DFT results

HSE06 gives AuSr$_{2}$ (space group Pnnm) (+1.2% biaxial strain in the (010) plane) (remark: without LO-TO splitting) a highest zone-center phonon of 125 cm⁻¹.
PET-OMAD-S (machine-learned potential) gives PdCuAl2 (space group P4/mmm) (remark: without LO-TO splitting) a highest zone-center phonon of 310 cm⁻¹.
MACE-MPA-0 (machine-learned potential) gives AlInHf$_{2}$ (space group I-4m2) (remark: without LO-TO splitting) a highest zone-center phonon of 193 cm⁻¹.
rVV10 gives TaMoSe3Te (space group P3m1) (remark: without LO-TO splitting) a highest zone-center phonon of 290 cm⁻¹.
SevenNet-l3i5 (machine-learned potential) predicts that Ir3WO8 (space group Immm) (remark: without LO-TO splitting) has a highest zone-center phonon of 694 cm⁻¹.
When unstrained V2O5 (layered V2O5 (PDF 41-1426), Pmmn) is measured, the highest zone-centre phonon is 996 cm⁻¹ (powder, operando Raman spectroscopy). GGA-PBEsol gives α-vanadium pentoxide (+4.5% uniaxial strain along [010]) (remark: without LO-TO splitting) a highest zone-center phonon of 999 cm⁻¹.
Experiment gives GeSb2Te4 (alloy, R-3m) a highest zone-centre phonon of 172.5 cm⁻¹ (film, Raman scattering at 633 nm). r2SCAN+rVV10 predicts that GST124 (space group R3m) (-2% biaxial strain in the (0001) plane) (remark: without LO-TO splitting) has a highest zone-center phonon of 195 cm⁻¹.
Measurements on unstrained MoO3 (orthorhombic alpha, Pnma) find a highest zone-centre phonon of 994 cm⁻¹ (powder, micro-Raman). r²SCAN predicts that molybdenum trioxide (space group P6$_{3}$) (+2.4% biaxial strain in the (10-10) plane) (remark: without LO-TO splitting) has a highest zone-center phonon of 980 cm⁻¹.
Measurements on unstrained TiO2 (rutile, P42/mnm) find a highest zone-centre phonon of 826 cm⁻¹ (single crystal, B2g mode). rigid-ion Morse (force field) predicts that brookite titanium dioxide (+4.5% shear strain between [100] and [001]) (remark: without LO-TO splitting) has a highest zone-center phonon of 870 cm⁻¹.
GGA-PBEsol gives PdTa$_{2}$ (space group P4/nmm) (at 2 GPa) (remark: without LO-TO splitting) a highest zone-center phonon of 194 cm⁻¹.
MACE-MPA-0 (machine-learned potential) gives AlPtCoMn (space group F-43m) (remark: without LO-TO splitting) a highest zone-center phonon of 288 cm⁻¹.
r²SCAN predicts that BaLi$_{2}$GeSe$_{2}$S$_{2}$ (space group Fmm2) (on the lattice of Li2PbGeSe2S2) (remark: without LO-TO splitting) has a highest zone-center phonon of 405 cm⁻¹.
r²SCAN predicts that GaY (space group Cmcm) (remark: without LO-TO splitting) has a highest zone-center phonon of 203 cm⁻¹.
PET-MAD-S 1.6 (machine-learned potential) predicts that sodium hexafluorotantalate (space group Fm-3m) (remark: without LO-TO splitting) has a highest zone-center phonon of 693 cm⁻¹.
r²SCAN predicts that AlZn$_{2}$Ba$_{2}$ (space group Immm) (remark: without LO-TO splitting) has a highest zone-center phonon of 303 cm⁻¹.
rVV10 gives nickel germanide (space group P4/nmm) (-4.5% biaxial strain in the (110) plane) (remark: without LO-TO splitting) a highest zone-center phonon of 336 cm⁻¹.
r²SCAN predicts that Al7P2N3Sb2 (space group R3m) (remark: without LO-TO splitting) has a highest zone-center phonon of 789 cm⁻¹.
r2SCAN+rVV10 gives ZrSSe (space group Pmn2$_{1}$) (remark: without LO-TO splitting) a highest zone-center phonon of 323 cm⁻¹.
r²SCAN predicts that WNa$_{3}$O$_{3}$F$_{3}$ (space group R3) (+2.4% uniaxial strain along [0001]) (remark: without LO-TO splitting) has a highest zone-center phonon of 933 cm⁻¹.
GGA-PBEsol gives AgLiSe (space group F-43m) (remark: without LO-TO splitting) a highest zone-center phonon of 237 cm⁻¹.
HSE06 predicts that PtCoB$_{2}$ (space group Amm2) (remark: without LO-TO splitting) has a highest zone-center phonon of 688 cm⁻¹.
GGA-PBEsol predicts that Hg$_{4}$CdMg$_{2}$S$_{7}$ (space group R3m) (remark: without LO-TO splitting) has a highest zone-center phonon of 370 cm⁻¹.
GGA-PBEsol gives Pt5In (space group P-62m) (+1.6% biaxial strain in the (0001) plane) (remark: without LO-TO splitting) a highest zone-center phonon of 185 cm⁻¹.
PET-OMat-S (machine-learned potential) predicts that CdCu$_{2}$GeSe$_{3}$Te (space group Cm) (remark: without LO-TO splitting) has a highest zone-center phonon of 240 cm⁻¹.